Computed values

We ran GGA-PBE on LiPdGa<sub>2</sub> (space group Fm-3m, #225) and found that its volume per atom is 15 Å³/atom. In the lab, LiPdGa2 (Fm-3m) shows a volume of 13.87 Å³/atom (diffraction).
We ran GGA-PBE on CsGeI<sub>2</sub>Br (space group Pmmm, #47) and found that its volume per atom is 41 Å³/atom.
When Bi2TeSe (space group P3m1) is calculated with PBE+D3(BJ), the volume per atom is 31 Å³/atom.
We ran GGA-PBE on Ca<sub>8</sub>Fe<sub>3</sub>Rh<sub>2</sub> (space group Pm-3m, #221) and found that its volume per atom is 27 Å³/atom.
We ran MACE-MPA-0 (machine-learned potential) on Pt2Si (space group P-62m) (-1.5% biaxial strain in the (0001) plane) and found that its volume per atom is 15 Å³/atom. Experiment gives unstrained Pt2Si (I4/mmm) a volume of 15.49 Å³/atom (diffraction).
When HgCdSeTe (space group R3m, #160) is calculated with MACE-MPA-0 (machine-learned potential), the volume per atom is 27 Å³/atom.
When KNa<sub>2</sub>SbI<sub>6</sub> (space group P4/m, #83) is calculated with PET-MAD-S 1.6 (machine-learned potential), the volume per atom is 45 Å³/atom.
When Fe<sub>2</sub>Mo (space group P6<sub>3</sub>/mmc, #194) (uniaxially strained by -1% along [11-20]) is calculated with GGA-PBE (remark: doubtful), the volume per atom is 12 Å³/atom.
We ran PET-OMAD-S (machine-learned potential) on ZnSiN2 (space group P3m1) (+1% uniaxial strain along [0001]) and found that its volume per atom is 11 Å³/atom.
When EuGe<sub>2</sub> (space group P6/mmm, #191) is calculated with DFT-LDA, the volume per atom is 21 Å³/atom.
When MgZnSe2 (space group R3m) (at 4.5 GPa) is calculated with GGA-PBEsol, the volume per atom is 23 Å³/atom.
We ran MACE-MPA-0 (machine-learned potential) on CrHfCN (space group P4/mmm) and found that its volume per atom is 10 Å³/atom.
When Rb<sub>2</sub>AgYCl<sub>6</sub> (space group Fm-3m, #225) is calculated with CHGNet 0.3.0+D3(BJ) (machine-learned potential), the volume per atom is 29 Å³/atom.
We ran DFT-LDA on Ge<sub>3</sub>SiC<sub>2</sub> (space group P3m1, #156) (at p = 1 GPa) and found that its volume per atom is 14 Å³/atom.
When Ag<sub>5</sub>Au<sub>3</sub>Sb<sub>4</sub> (space group Pmm2, #25) is calculated with GGA-PBEsol, the volume per atom is 20 Å³/atom.
When TaWS<sub>2</sub>Se<sub>2</sub> (space group P3m1, #156) is calculated with DFT-LDA, the volume per atom is 19 Å³/atom.
We ran PET-MAD-S 1.6 (machine-learned potential) on In3GaP4 (space group Pmm2) (+1.5% biaxial strain in the (001) plane) and found that its volume per atom is 25 Å³/atom.
When CuSe (space group P4/nmm, #129) is calculated with r2SCAN+D3(BJ), the volume per atom is 19 Å³/atom. Measurements on CuSe (P63/mmc) find a volume of 19.31 Å³/atom (diffraction).
When ZnIn<sub>2</sub> (space group I4/mcm, #140) is calculated with AM05, the volume per atom is 22 Å³/atom.
We ran GGA-PBE on KYS<sub>2</sub> (space group R-3m, #166) (at p = 2 GPa) and found that its volume per atom is 25 Å³/atom. As measured, KYS2 (R-3m) at ambient pressure has a volume of 25.54 Å³/atom (293 K, diffraction).
We ran r²SCAN on Li<sub>4</sub>GeCO<sub>6</sub> (space group C2, #5) and found that its volume per atom is 10 Å³/atom.
When YScInN<sub>3</sub> (space group P3m1, #156) is calculated with r²SCAN, the volume per atom is 13 Å³/atom.
We ran GGA-PBEsol on TaRu<sub>2</sub>Al (space group P4/mmm, #123) and found that its volume per atom is 14 Å³/atom.
We ran DFT-LDA on HfSSe (space group P3m1, #156) and found that its volume per atom is 22 Å³/atom.